Simulation summary

C1 K1 N1 Se1 in Pbcm; PET-OMAD-S (machine-learned potential); ΔHf: -0.29 eV/atom
CsCl-type ZrRu; r2SCAN; ΔHf: -0.73 eV/atom [expt.: formation enthalpy -137 kJ/mol (calorimetry)]
Mo1 Sn1 Te4 in P2/m; LDA (remark: doubtful: it includes the strain energy of another functional's geometry); ΔHf: -0.08 eV/atom
WRe3O12 in Pmm2; r2SCAN+rVV10 (remark: doubtful: it includes the strain energy of another functional's geometry); ΔHf: -1.71 eV/atom
La1 O2 Te1 Ti1 in P4/mmm; SevenNet-0 (machine-learned potential); ΔHf: -1.87 eV/atom
Sn5Ge3 in Cm, Cm order with 62% unlike pairs; r2SCAN; ΔHf: 0.06 eV/atom
CaCu5-type LaCu5; PET-OMat-S (machine-learned potential); ΔHf: -0.16 eV/atom [expt.: formation enthalpy -75.7 kJ/mol (298 K)]
Ta2Se5 in Cmmm; r2SCAN; ΔHf: -0.48 eV/atom
O6 Pb2 Sb1 Ta1 in Amm2; PBEsol; ΔHf: -1.74 eV/atom
Hf4Mo2CN5 in P-3m1; PW91; ΔHf: -1.18 eV/atom
C3 Ti2 W1 in I4/mmm; MACE-MPA-0 (machine-learned potential); ΔHf: -0.64 eV/atom
Ba2PbNb3O9 in P4/mmm; PBEsol; ΔHf: -2.66 eV/atom